Calculated properties

GaScO<sub>3</sub> (gallium scandium oxide) (No. 160); GGA-PBE; volume 12.0 Å³/atom
Ni<sub>4</sub>SiGeO<sub>8</sub> (No. 216), -1.5% biaxial strain in the (001) plane; CHGNet 0.3.0 (machine-learned potential); volume 9.8 Å³/atom
intermetallic HfZrNi<sub>2</sub>Sn<sub>2</sub> (No. 160), +1% uniaxial strain along [0001]; LDA; volume 18.0 Å³/atom
ZnS (P63mc), at 12 GPa, started as wurtzite; GGA-PBE; volume 18.0 Å³/atom; vs observed: ZnS (P63mc) at ambient pressure: volume = 19.81 Å³/atom (diffraction)
Ba<sub>2</sub>PbHfO<sub>6</sub> (barium lead hafnium oxide) (No. 225); GGA-PBE; volume 15.6 Å³/atom
InCrF<sub>4</sub> (indium chromium fluoride) (No. 215); MACE-MPA-0 (machine-learned potential); volume 22.5 Å³/atom
PbSc<sub>2</sub>TiO<sub>6</sub> (lead scandium titanium oxide) (No. 155), at 6 GPa; PET-MAD-S 1.6+D3(BJ) (machine-learned potential); volume 12.1 Å³/atom
intermetallic Ni<sub>6</sub>CuAl (No. 123); EAM (force field); volume 11.5 Å³/atom
intermetallic SrZrIn<sub>3</sub>Sn<sub>3</sub> (No. 99); SevenNet-0 (machine-learned potential); volume 26.5 Å³/atom
Ca<sub>2</sub>HgH<sub>6</sub> (calcium mercury hydride) (No. 139); GGA-PBEsol; volume 11.0 Å³/atom
NaLiS<sub>2</sub> (sodium lithium sulfide) (No. 156), +0.75% biaxial strain in the (0001) plane; GGA-PBEsol; volume 19.2 Å³/atom
HgMgS<sub>2</sub> (mercury magnesium sulfide) (No. 8); GGA-PBE; volume 24.9 Å³/atom
SnGeO4 (I-4m2); GGA-PBEsol; volume 12.6 Å³/atom
intermetallic Pd<sub>2</sub>Ni<sub>2</sub>AuIn<sub>5</sub> (No. 6); GGA-PBEsol; volume 18.2 Å³/atom
GeSi<sub>3</sub> (No. 160); GFN1-xTB (tight binding); volume 22.5 Å³/atom
MnTe (P63/mmc), +0.5% biaxial strain in the (11-20) plane; GGA-PBEsol; volume 21.6 Å³/atom; vs observed: unstrained MnTe (P63/mmc): volume = 25.25 Å³/atom (diffraction)